First-principles data

| compound | space group | system | method | remark | VBM depth below vacuum [eV] | observed |
|---|---|---|---|---|---|---|
| diamond cubic Si | #227 | (110) surface plane, 7.7 Å film, hydrogen-capped | SCAN | - | 4.96 | - |
| GeSb2STe3 | #160 | 2D sheet, 1 layer | LAK | doubtful | 4.88 | - |
| MoSSe | #156 | 2D sheet, 2 layers | PBE+D3(BJ) | - | 5.80 | - |
| InScY2N4 | #166 | (11-20) surface plane, 8.4 Å film | DFT (PBEsol) | - | 3.43 | - |
| GaInP2 | #156 | (11-20) surface plane, 4.0 Å film | DFT (PBEsol) | - | 5.69 | - |
| MoS2 | - | 2D sheet, under +1.5% of biaxial strain in its plane | DFT (PBE) | - | 5.89 | - |
| chalcopyrite ZnGeP2 | I-42d | (110) surface, 9.7 Å film | DFT-LDA | - | 5.45 | - |
| HfSiO4 | #216 | (110) surface plane, 11.7 Å film | r2SCAN meta-GGA | - | 5.61 | - |
| 3C-SiC | F-43m | (110) surface, 9.2 Å film, hydrogen-capped | WC | - | 5.12 | - |
| wurtzite BN | - | (10-10) surface plane, 4.4 Å film | DFT-LDA | - | 6.06 | - |
| ScGe2SbS5 | #156 | 2D sheet, 1 layer | rev-vdW-DF2 | doubtful | 6.59 | - |
| ZnSiO3 | #12 | (100) surface plane, 11.8 Å film | HSE06@PBE | - | 7.79 | - |
| GaScN2 | #166 | (10-10) surface plane, 3.6 Å film | DFT (PBEsol) | - | 4.34 | - |
| 1T-SnSSe | - | 2D sheet, 1 layer | PBE+D3(BJ) | doubtful | 6.29 | - |
| ZnCdLi2P2 | #160 | (11-20) surface plane, 6.3 Å film | DFT (PBEsol) | - | 4.39 | - |
| KCsBr2 | #164 | (11-20) surface plane, 9.4 Å film | HSE06@PBE | - | 6.61 | - |
| corundum-type In2O3 | #167 | (0001) surface plane, 9.8 Å film | r2SCAN meta-GGA | - | 6.70 | In2O3 (Ia-3): ionisation energy = 8.15 eV |
| Mo3S4Se2 | - | substitutional tellurium impurity at the sulfur site (site 4 of 4) in a sheet, 1 in 12 | HSE06@PBE | doubtful | 5.81 | - |
| α-cristobalite SiO2 | #92 | (001) surface plane, 8.9 Å film | DFT (PBE) | - | 8.10 | SiO2 (amorphous): ionisation energy = 9.4 eV |
| wurtzite BP | #186 | (10-10) surface plane, 11.0 Å film | PBE+D3(BJ) | - | 5.00 | - |
| SnMoO5 | P21/m | sheet, 2 layers | HSE06@PBE | - | 9.51 | - |
| wurtzite CdS | #186 | (10-10) surface plane, 14.6 Å film | DFT (PBE) | - | 5.94 | CdS (P63mc): ionisation energy = 7.26 eV (photoemission) |
| SnSi3 | #160 | (11-20) surface plane, 6.1 Å film, hydrogen-capped | RPBE | - | 4.73 | - |
| AlBN2 | P3m1 | (11-20) surface, 5.7 Å film | PBE0@PBE | - | 6.50 | - |
| InGaSb2 | #156 | (11-20) surface plane, 4.5 Å film | DFT (PBE) | - | 5.04 | - |
| tetragonal ZrO2 | - | (100) surface plane, 5.4 Å film | HSE06@PBE | - | 5.87 | - |
| defect stannite ZnIn2Se4 | I-42m | (101) surface, 15.7 Å film | PBE+D3 | - | 5.76 | - |
| ZnHgSSe | #156 | (11-20) surface plane, 6.1 Å film | rSCAN | - | 6.13 | - |
| KSrCO3F | P-6m2 | (11-20) surface, 10.5 Å film | r2SCAN meta-GGA | - | 5.71 | - |
| SnPb2Se3 | #164 | (11-20) surface plane, 4.3 Å film | HSE06 hybrid DFT | - | 4.99 | - |
| Ruddlesden–Popper TiLaKO4 | - | (100) surface plane, 5.7 Å film | HSE06 hybrid DFT | - | 5.08 | - |
| hexagonal BaCl2 | - | (10-10) surface plane, 6.9 Å film | DFT (PBEsol) | - | 7.53 | - |